Q: What does DFT (PBEsol) give for a copper dopant on a nickel site (Cu_Ni) in tetragonal MnFe3Ni2 (P4/mmm, No. 123) (dopant: Cu, 12.5%) (remark: doubtful)?
A: The density of states within about 0.4 eV of the Fermi level is 1.053 states/eV per atom, the spin polarisation near the Fermi level is -10.64 %, the net spin moment of the cell is 23.88 μB and the largest spin moment on one atom is 2.492 μB.

Task: estimate the DFT (PBE) result for ZrTiN2 (R-3m).
Answer: density of states within about 0.4 eV of the Fermi level 0.378 states/eV per atom

Task: estimate the r2SCAN meta-GGA result for tetragonal MnFeCo3Ni3 (P4mm, No. 99).
Answer: density of states within about 0.4 eV of the Fermi level 0.741 states/eV per atom, spin polarisation near the Fermi level -58.41 % and largest spin moment on one atom 3.508 μB

Q: What does PBE+D3(BJ) give for rhombohedral Rb4Au7Sn2 (R-3m, No. 166)?
A: The density of states within about 0.4 eV of the Fermi level is 0.251 states/eV per atom.

Q: What does rev-vdW-DF2 give for Ta6NbC7 (Immm)?
A: The density of states within about 0.4 eV of the Fermi level is 0.322 states/eV per atom.

In experiments on Ir (Fm-3m), the product of resistivity and mean free path is 3.8 10⁻¹⁶ Ω m² (film, 295 K, by Fuchs' model, Fuchs-Sondheimer fit of resistivity against thickness).
Task: estimate the revPBE result for fcc Ir (Fm-3m).
Answer: density of states within about 0.4 eV of the Fermi level 1.017 states/eV per atom, Drude plasma energy (mean over directions) 10.36 eV and resistivity times mean free path, ρλ (mean over directions) 3.744 10⁻¹⁶ Ω m²

Q: What does DFT (PBE) give for a neutral aluminum-on-yttrium antisite defect (Al_Y) in monoclinic Y2AlSi2 (C2/m, No. 12) (35 atoms per supercell)?
A: The density of states within about 0.4 eV of the Fermi level is 0.433 states/eV per atom.

Q: What does r2SCAN meta-GGA give for a neutral Hf vacancy in HfMoN2 (P-6m2) (32-atom cell)?
A: The density of states within about 0.4 eV of the Fermi level is 0.501 states/eV per atom.

Task: estimate the DFT-LDA result for orthorhombic AuHg3SO (Pmm2, No. 25) (remark: doubtful).
Answer: density of states within about 0.4 eV of the Fermi level 0.374 states/eV per atom

Q: What does r2SCAN meta-GGA give for rhombohedral TaMo (R-3m, No. 166)?
A: The density of states within about 0.4 eV of the Fermi level is 0.769 states/eV per atom.

Q: What does WC give for layered LiTiO2 (R-3m)?
A: The density of states within about 0.4 eV of the Fermi level is 0.400 states/eV per atom.

Task: estimate the BLYP result for a phosphorus dopant on a nitrogen site (P_N) (site 3 of 3) in monoclinic Ti6CN5 (P2/m, No. 10) (dopant: P, 10%).
Answer: density of states within about 0.4 eV of the Fermi level 0.393 states/eV per atom

Q: What does DFT (PBE) give for neutral interstitial oxygen (O_i) in WC-type niobium mononitride (36 atoms per supercell)?
A: The density of states within about 0.4 eV of the Fermi level is 0.106 states/eV per atom.

Task: estimate the DFT (PBEsol) result for NbVO4 (Cmmm).
Answer: density of states within about 0.4 eV of the Fermi level 0.539 states/eV per atom, spin polarisation near the Fermi level 76.71 % and largest spin moment on one atom 1.487 μB

Q: What does RPBE give for trigonal Ti3Ta3Al2C4 (P-3m1, No. 164)?
A: The density of states within about 0.4 eV of the Fermi level is 0.309 states/eV per atom.

Q: What does DFT (PBEsol) give for a selenium dopant on a phosphorus site (Se_P) (next to 3 Al and 1 In) in trigonal In2AlN2P (P3m1, No. 156) (substitution level 1/6)?
A: The density of states within about 0.4 eV of the Fermi level is 0.091 states/eV per atom.